DFT results

## Ti4C2SSe [#187]
vdW-DF2 results
volume: 14 Å³ per atom

## TaNbN2 [#25]
HSE06 hybrid DFT results
formation energy: -1.3 eV per atom

## Ge5C [#119]
GFN1-xTB (tight binding) results
volume: 20 Å³ per atom

## HgBi2F8 [#12]
SevenNet-l3i5 (machine-learned potential) results
volume: 17 Å³ per atom

## La3ScS4 [Pm-3m]
SevenNet-0 (machine-learned potential) results
volume: 24 Å³ per atom

## TiAl2Si2 [#164], on the lattice of ScAl2Si2
r2SCAN meta-GGA results
mean distance to the nearest neighbour: 2.540 Å
mean distance from the Ti site to its 6 nearest neighbours: 2.799 Å

## TaNbPt2 [#12]
PET-OMAD-S (machine-learned potential) results
shear modulus (Hill average): 103.8 GPa
Young's modulus (Hill average): 272.2 GPa
highest zone-centre vibration of the computed cell: 231.2 cm⁻¹
energy of mixing from NbPt and TaPt in the Pmma structure: -2.825 meV/atom
Poisson's ratio (Hill average): 0.311
longitudinal speed of sound in a polycrystal: 4.672 km/s

## In2Al5P3As4 [#160]
GFN1-xTB (tight binding) results
volume: 23 Å³ per atom

## ZrCu2 [#11], on the lattice of ZrGe2
r2SCAN meta-GGA results
lowest optical phonon at the zone centre (negative if imaginary): 34.76 cm⁻¹

## Rb4PbP2 [#166]
HSE06 hybrid DFT results
bulk modulus: 11 GPa

## orthorhombic perovskite potassium niobate, +1.6% biaxial strain in the (010) plane, other dimensions held
r²SCAN+D3(BJ)-ATM results
remark: without LO-TO splitting
highest zone-center phonon frequency: 608 cm⁻¹
observed: unstrained KNbO3 (orthorhombic perovskite, Amm2): highest zone-centre phonon = 600 cm⁻¹ (ceramic, 300 K, Raman)

## W2CrFe [#225]
DFT-LDA results
volume: 13 Å³ per atom